DFT (LDA) predicts that CoPt2Ni5 (I4/mmm) has a net magnetic moment μ of 0.66 Bohr magnetons per atom.
PET-OMAD-S (machine-learned potential) predicts that TiSiSe (No. 129) has a lowest zone-center optical phonon frequency (negative if imaginary) of 131.4 cm^-1.
r2SCAN+D3(BJ) gives ordered GeSSe0.5Te0.5 (No. 6) an atomic volume of 22.9 Å³/atom.
DFT (r2SCAN) predicts that Zr4NbGa3 (I4/mmm) has an a of 4.723 Å, a unit-cell parameter c of 13.73 Å, a volumetric mass density of 7.234 g cm⁻³ and a mean distance to the closest neighbouring atom of 2.872 Å.
hybrid DFT (HSE06) predicts that IrNi3Cu2 (P-3m1) (remark: doubtful) has an E_form of -0.03 eV per atom.
In experiments on HfN (Fm-3m), the volume is 11.53 Å³/atom (diffraction). DFT-PBEsol gives rock-salt HfN (No. 225) an atomic volume of 11.3 Å³/atom.
DFT (r2SCAN) predicts that ordered AlP0.5As0.5 (No. 160) (-0.8% (10-10) biaxial strain) has an atomic volume of 21.4 Å³/atom.
DFT (r2SCAN) gives CaSn2S3 (P-3m1) an optical absorption threshold at 10 per micron of 2.055 eV, an optical reflectivity at a wavelength of 589 nm of 37.87 %, a n(589 nm) of 4.132, a k at 589 nm of 0.517, a n(193 nm) of 1.135 and a k at 193 nm of 1.995.